Task: estimate the PET-OMat-S (machine-learned potential) result for RuCoNi2Si8 (ruthenium cobalt nickel silicide) in P2/m, #10.
Answer: shear modulus (Hill average) 39.65 GPa and Young's modulus (Hill average) 109.9 GPa

Task: estimate the PBE+D3(BJ) result for AgScO2 (silver scandium oxide) in P4/mmm, #123.
Answer: lowest optical phonon at the zone centre (negative if imaginary) -306.9 cm⁻¹

Task: estimate the PET-OMat-S (machine-learned potential) result for CdNiS2 in R3m.
Answer: shear modulus (Hill average) 10.84 GPa, Young's modulus (Hill average) 30.81 GPa, elastic constant C11 87.80 GPa, elastic constant C12 54.69 GPa, elastic constant C13 50.12 GPa and elastic constant C33 105.8 GPa

Experimentally, unstrained Se (P3121) has a volume of 26.10 Å³/atom (diffraction).
Q: What does MACE-MPA-0+D3(BJ) (machine-learned potential) give for trigonal elemental selenium (+3% biaxial strain in the (0001) plane)?
A: The volume is 29.8 Å³/atom.

Q: What does PBE give for Mo4N3 (molybdenum nitride) in I4/mmm, #139 (remark: doubtful: it includes the strain energy of another functional's geometry)?
A: The energy of formation is -0.34 eV/atom.

Q: What does PBEsol give for Hf2ZrSi3N8 in P1, #1 (+1% biaxial strain in the (010) plane) (remark: doubtful)?
A: The mean electron mass is 0.99 m_e.

Q: What does r2SCAN+rVV10 give for intermetallic Sc2TlBi3 in P-6m2, #187?
A: The volume is 30.1 Å³/atom.

Q: What does PBEsol give for intermetallic LaYPt4Ga4 in P4mm, #99 (at 8 GPa)?
A: The lattice constant a is 4.077 Å, the lattice constant c is 10.56 Å, the density is 12.18 g/cm³, the mean distance to the nearest neighbour is 2.578 Å, the shortest distance from Pt to its first shell of neighbours is 2.371 Å and the longest distance from Pt to its first shell of neighbours is 2.515 Å.

Task: estimate the PBEsol result for TaW2Mo3N6 (tantalum tungsten molybdenum nitride) in P3m1, #156.
Answer: lattice constant a 2.954 Å, lattice constant c 18.71 Å, density 10.81 g/cm³, mean distance to the nearest neighbour 1.970 Å, shortest distance from Mo to its first shell of neighbours 1.949 Å and longest distance from Mo to its first shell of neighbours 2.047 Å

Task: estimate the PET-OMat-S (machine-learned potential) result for Ge4C in C2/m, #12 (remark: without LO-TO splitting).
Answer: top optical phonon 619 cm-1

When ScSb (Fm-3m) is measured, the volume is 24.87 Å³/atom (diffraction).
Q: What does PBEsol give for B1 scandium monoantimonide?
A: The volume is 24.5 Å³/atom.

Task: estimate the PET-OMat-S (machine-learned potential) result for Ru3Te5Se in Cm, #8.
Answer: volume 23.4 Å³/atom

Task: estimate the PBE result for BaSrHfTiO6 in F-43m, #216.
Answer: volume 13.5 Å³/atom

Experimentally, RuSb2 (Pnnm) has a volume of 21.05 Å³/atom (diffraction).
Task: estimate the PBEsol result for marcasite-type ruthenium diantimonide.
Answer: volume 21.0 Å³/atom

Task: estimate the PBEsol result for a sheet of MoSTe.
Answer: calculated band gap 1.17 eV

Task: estimate the PET-MAD-S 1.6 (machine-learned potential) result for Ti2TaNbRu4 in P4/mmm (+2.4% biaxial strain in the (001) plane).
Answer: energy relative to the unstrained cell 14.84 meV/atom and mean in-plane stress, positive in tension 6.667 GPa

Q: What does MACE-MPA-0 (machine-learned potential) give for IrRu2Co in P-6m2 (remark: without LO-TO splitting)?
A: The top optical phonon is 249 cm-1.

Q: What does LDA give for ZnTe in P63mc (+2% biaxial strain in the (0001) plane)?
A: The energy relative to the unstrained cell is 6.800 meV/atom and the mean in-plane stress, positive in tension is 1.898 GPa.

Q: What does PET-OMat-S+D3(BJ) (machine-learned potential) give for MgPbCl2Br2 in Cm?
A: The volume is 28.5 Å³/atom.

In the lab, HfO2 (phase not stated) shows an electronic permittivity of 4 (refractive index squared) and a refractive index of 2.08 (at 480 nm).
Task: estimate the PBEsol result for anatase hafnium dioxide in I41/amd, #141.
Answer: lowest optical phonon at the zone centre (negative if imaginary) 117.5 cm⁻¹, mean electronic relative permittivity 4.140, long-wavelength refractive index (mean over directions) 2.035 and birefringence (extraordinary less ordinary index) -0.025

Q: What does HSE06 give for SbAl2BN4 in Cm, #8 (at 5 GPa)?
A: The calculated band gap is 0.00 eV.

Task: estimate the GFN1-xTB (tight binding) result for SiGe in Imm2.
Answer: volume 23.1 Å³/atom

Task: estimate the PBE result for V2Nb2MoC5 in R-3m.
Answer: density of states within about 0.2 eV of the Fermi level 0.535 states/eV per atom

Task: estimate the r²SCAN result for YSc2InN4 (yttrium scandium indium nitride) in Pmm2, #25 (-1% biaxial strain in the (001) plane).
Answer: lattice constant a 3.258 Å, lattice constant b 4.615 Å, lattice constant c 6.607 Å, density 5.846 g/cm³, mean distance to the nearest neighbour 2.267 Å and shortest distance from In to its first shell of neighbours 2.308 Å

Q: What does PBEsol give for InAlP2 (indium aluminum phosphide) in P3m1, #156 (-2% biaxial strain in the (11-20) plane) (remark: without LO-TO splitting)?
A: The top optical phonon is 428 cm-1.

In the lab, GaAs (F-43m) shows a volume of 22.59 Å³/atom (diffraction).
Task: estimate the AM05 result for wurtzite GaAs in P63mc.
Answer: volume 23.2 Å³/atom

Q: What does LDA give for SnGe3Se3Te in Pm, #6?
A: The mean electron mass is 0.34 m_e.

Q: What does LDA give for intermetallic TiPd in Pmma, #51 (at 9 GPa)?
A: The density of states within about 0.4 eV of the Fermi level is 1.151 states/eV per atom.

Task: estimate the optB88-vdW result for T′-La2CuO4 in I4/mmm (+2.25% shear strain between [100] and [001]).
Answer: calculated band gap 0.00 eV

Q: What does WC give for intermetallic Ag3Al5 in P4/mmm, #123 (+3% biaxial strain in the (001) plane, other dimensions held)?
A: The density of states within about 0.2 eV of the Fermi level is 0.344 states/eV per atom.

Q: What does PBE give for PbSrTa2O6 (lead strontium tantalum oxide) in P4/mmm, #123?
A: The energy of formation is -2.47 eV/atom.

Task: estimate the PET-OMAD-S (machine-learned potential) result for Ti8Mo4CN3 in P-3m1.
Answer: energy of formation -0.82 eV/atom